Within HSE06@PBE, c-boron arsenide is found to have a calculated lowest direct bandgap of 4.106 eV. In experiments on it, the smallest direct gap is 4.12 eV (298 K, ellipsometry).
A-lanthana (-2.4% strain applied along the [0001] axis) was studied in PBE0@PBE, where its calculated lowest direct bandgap equals 6.550 eV. In the lab, La2O3 (C-form, Ia-3) shows an optical gap of 5.6 eV (film, onset of strong absorption, UV absorption edge).
Within GGA-PBE, RbYS2 (space group No. 166) ((0001) biaxial strain, ε_∥ = +1.6%, ε_⊥ = 0) is found to have a calculated lowest direct bandgap of 2.962 eV.
MgZnO2 (space group No. 187) (+1% strain applied along the [1-100] axis) was studied in HSE06@PBE, where its calculated lowest direct bandgap equals 3.818 eV. In the lab, MgZnO2 (alloy, P63mc) shows a band gap of 4.5 eV (film).
CaMg2As2 (space group No. 164) ((0001) biaxial strain, ε_∥ = +1.5%, ε_⊥ = 0) was studied in HSE06@PBE, where its calculated lowest direct bandgap equals 2.176 eV.
GeSiC2 (space group No. 187) (-3% uniaxial deformation along [1-100], cell otherwise fixed) was studied in PBE+D3(BJ), where its calculated lowest direct bandgap equals 1.618 eV.
Within HSE06@PBE, In2AlN3 (space group No. 156) is found to have a calculated lowest direct bandgap of 1.324 eV.
Within GGA-PBEsol, MgBe2N2 (space group No. 164) is found to have a calculated lowest direct bandgap of 5.045 eV.
Within GLLB-SC, cubic K2SiF6 (space group Fm-3m) is found to have a calculated lowest direct bandgap of 13.57 eV. In experiments on it, the optical gap is 9.6 eV (powder, 7.3 K, exciton peak in synchrotron VUV luminescence excitation spectrum).
rock-salt sodium fluoride (space group No. 225) ((001) biaxial strain, ε = +1%) was studied in GW (G0W0@PBE), where its calculated lowest direct bandgap equals 10.46 eV. Experimentally, unstrained NaF (Fm-3m) has a band gap of 11.5 eV (approximate value).
CdPtF6 (space group No. 148) was studied in GGA-PBE, where its calculated lowest direct bandgap equals 2.047 eV.
Within LDA (VWN), Sc3AlN4 (space group R-3m) (remark: doubtful: the gap is so narrow that the bands may be crossed or inverted) is found to have a calculated lowest direct bandgap of 1.384 eV.
NaInSe2 (space group R-3m) was studied in HSE06 hybrid DFT, where its calculated lowest direct bandgap equals 2.182 eV.
AgNCO (space group No. 160) (with the lattice vectors of NaNCO) was studied in GLLB-SC, where its calculated lowest direct bandgap equals 3.785 eV.
c-boron phosphide (at a pressure of 5 GPa) was studied in revPBE, where its calculated lowest direct bandgap equals 3.471 eV. In the lab, BP (F-43m) shows a smallest direct gap of 4.25 eV (film, photo- and electroreflectance).
GeC (space group R-3m) was studied in HSEsol, where its calculated lowest direct bandgap equals 2.568 eV.
Within HSE06@PBE, BeZnS2 (space group P3m1) is found to have a calculated lowest direct bandgap of 4.498 eV.
cubic sodium selenoantimonate (space group No. 217) ((001) biaxial strain, ε_∥ = +1.5%, ε_⊥ = 0) was studied in revPBE, where its calculated lowest direct bandgap equals 0.933 eV.
InAlP2 (space group P-4m2) (-1.2% uniaxial strain along [100]) was studied in GW (G0W0@LDA), where its calculated lowest direct bandgap equals 2.372 eV. When In0.5Al0.5P (zincblende random alloy, F-43m) is measured, the smallest direct gap is 2.6 eV (film, low-temperature optical absorption).
Within r²SCAN+D4, InBr (indium(I) bromide) (space group No. 63) is found to have a calculated lowest direct bandgap of 1.288 eV. In the lab, it shows a smallest direct gap of 2.33 eV (2 K, polarised reflection).
cubic rubidium magnesium fluoride was studied in r²SCAN+D3(BJ), where its calculated lowest direct bandgap equals 8.564 eV.
Within HSEsol, Zn2STe (space group No. 115) ((001) biaxial strain, ε = +1.5%) is found to have a calculated lowest direct bandgap of 1.835 eV.
Al2BAs3 (space group I-4m2) (-1.5% biaxial strain in the (110) plane, other dimensions held) was studied in HSE06 hybrid DFT, where its calculated lowest direct bandgap equals 1.559 eV.
Sr2NBr (space group R-3m) was studied in HSE06@PBE, where its calculated lowest direct bandgap equals 3.056 eV.